DFT results

We ran DFT-PBE on Ge2HfN4 [P2_1/m] (remark: doubtful) and found that its formation energy is -0.43 eV per atom.
When Zn4SnSiO8 [I-4] is calculated with DFT-r2SCAN, the formation energy is -1.88 eV per atom.
We ran MACE-MPA-0 (machine-learned potential) on Ge3Ga2S6 [R3m] (remark: doubtful: it includes the strain energy of another functional's geometry) and found that its formation energy is -0.34 eV per atom.
When ScMoGa2 [Pmm2] is calculated with DFT-PBE (remark: doubtful: it includes the strain energy of another functional's geometry), the formation energy is -0.17 eV per atom.
We ran MACE-MPA-0 (machine-learned potential) on SnZnO2 [P4/nmm] (remark: doubtful: it includes the strain energy of another functional's geometry) and found that its formation energy is -1.31 eV per atom.
We ran DFT-PBE on AuIn [R-3m] (remark: doubtful: it relaxed to a cell whose proportions differ from the given one's by over 8%) and found that its formation energy is -0.10 eV per atom. Experimentally, AuIn (phase not stated) has a formation enthalpy of -10.8 kcal/mol (298.15 K).
When SrGeCl4 [P4/nmm] is calculated with rev-vdW-DF2, the formation energy is -1.73 eV per atom.
When ordered Hf0.5Ti0.5B [R-3m] is calculated with PET-OMAD-S (machine-learned potential), the formation energy is -0.36 eV per atom.
When TiYAl2O6 [P-3m1] is calculated with DFT-PBE, the formation energy is -3.02 eV per atom.
We ran DFT-r2SCAN on W2Mo2SeTe7 [P3m1] (remark: doubtful: it includes the strain energy of another functional's geometry) and found that its formation energy is -0.23 eV per atom.
When Nb2AlN3 [C2/m] is calculated with PET-MAD-S 1.6 (machine-learned potential), the formation energy is -1.20 eV per atom.
When TaNb2WP4 [R3m] is calculated with PET-OMAD-S (machine-learned potential), the formation energy is -0.45 eV per atom.
We ran PBE+D3 on Ga2AlN2Sb [I-4m2] (remark: doubtful: it includes the strain energy of another functional's geometry) and found that its formation energy is -0.44 eV per atom.
We ran rVV10 on ordered PbS0.5Se0.5 [Amm2] and found that its formation energy is -0.58 eV per atom.
When NbVZn6 [P4/mmm] is calculated with SevenNet-0 (machine-learned potential), the formation energy is -0.10 eV per atom.
When MoSnSe4 [P2/m] is calculated with SCAN (remark: doubtful: it includes the strain energy of another functional's geometry), the formation energy is -0.29 eV per atom.
When Co5Cu3 [Fmm2] is calculated with revPBE (remark: doubtful: it includes the strain energy of another functional's geometry), the formation energy is 0.18 eV per atom.
We ran DFT (LDA) on Co3GeSnS2 [R-3m] (ferromagnetic) (remark: doubtful: it includes the strain energy of another functional's geometry) and found that its formation energy is -0.49 eV per atom.
We ran SevenNet-l3i5+D3(BJ) (machine-learned potential) on ordered ZrS1.5Se0.5 [P3m1] and found that its formation energy is -1.54 eV per atom.
When BaSc2TiO6 [R32] is calculated with DFT (LDA) (remark: doubtful: it includes the strain energy of another functional's geometry), the formation energy is -3.35 eV per atom.
When HfSiN2O [Cm] is calculated with DFT-PBE, the formation energy is -1.69 eV per atom.
When Sb2Se3 [C2/m] is calculated with PBE+D3 (remark: doubtful: it includes the strain energy of another functional's geometry), the formation energy is -0.22 eV per atom. When Sb2Se3 (Pnma) is measured, the formation enthalpy is -128 kJ/mol (at 298.15 K, by direct synthesis calorimetry).
We ran optB88-vdW on Nb5C6 [P6_3/mcm] (remark: doubtful: it includes the strain energy of another functional's geometry) and found that its formation energy is -0.20 eV per atom.
We ran PET-OMat-S (machine-learned potential) on FePtB2 [Amm2] and found that its formation energy is -0.08 eV per atom.